Simulation summary

When VRuCoSi3 in R3m, rhombohedral (at 3 GPa) is calculated with SevenNet-l3i5 (machine-learned potential) (remark: without LO-TO splitting), the highest phonon wavenumber at q = 0 (without LO–TO splitting) is 343 1/cm. We ran DFT (PBEsol) on In4AsSb3 in Pmm2, orthorhombic (biaxial ε_∥ = -1%, (001) plane) (remark: without LO-TO splitting) and found that its highest phonon wavenumber at q = 0 (without LO–TO splitting) is 204 1/cm. When SnPt2Se6 in P-3m1 (+1.5% biaxial strain in the (0001) plane) is calculated with rVV10 (remark: without LO-TO splitting), the highest phonon wavenumber at q = 0 (without LO–TO splitting) is 219 1/cm. We ran hybrid DFT (HSE06) on Y3Co2Ga in P4/mmm, tetragonal (biaxial ε_∥ = -2.25%, (001) plane) (remark: without LO-TO splitting) and found that its highest phonon wavenumber at q = 0 (without LO–TO splitting) is 188 1/cm. We ran MACE-MPA-0 (machine-learned potential) on Sc2ZrCu3 in P4/mmm, tetragonal (remark: without LO-TO splitting) and found that its highest phonon wavenumber at q = 0 (without LO–TO splitting) is 168 1/cm. We ran DFT (r2SCAN) on FeSi-type manganese monosilicide (remark: without LO-TO splitting) and found that its highest phonon wavenumber at q = 0 (without LO–TO splitting) is 447 1/cm. Experimentally, MnSi (P213) has a highest zone-centre phonon of 452 cm⁻¹ (single crystal, 17 K, Raman scattering). When PbAt2 in P63mc, hexagonal (+2.4% [11-20] uniaxial strain, lateral dimensions fixed) is calculated with rVV10 (remark: without LO-TO splitting), the highest phonon wavenumber at q = 0 (without LO–TO splitting) is 103 1/cm. We ran hybrid DFT (HSE06) on Ruddlesden-Popper Ba2ZrO4 (biaxial ε_∥ = -3%, (001) plane) (remark: without LO-TO splitting) and found that its highest phonon wavenumber at q = 0 (without LO–TO splitting) is 614 1/cm. When TaWMo2 in C2/m, monoclinic is calculated with hybrid DFT (HSE06) (remark: without LO-TO splitting), the highest phonon wavenumber at q = 0 (without LO–TO splitting) is 257 1/cm. When BaBi2O4 in C2/m (+2.4% biaxial strain in the (100) plane) is calculated with rVV10 (remark: without LO-TO splitting), the highest phonon wavenumber at q = 0 (without LO–TO splitting) is 620 1/cm. When Sr2Pd3Ge in R-3m, rhombohedral is calculated with SevenNet-l3i5 (machine-learned potential) (remark: without LO-TO splitting), the highest phonon wavenumber at q = 0 (without LO–TO splitting) is 181 1/cm. We ran PET-MAD-S 1.6+D3(BJ) (machine-learned potential) on RbBaHgSb in F-43m, cubic (remark: without LO-TO splitting) and found that its highest phonon wavenumber at q = 0 (without LO–TO splitting) is 101 1/cm.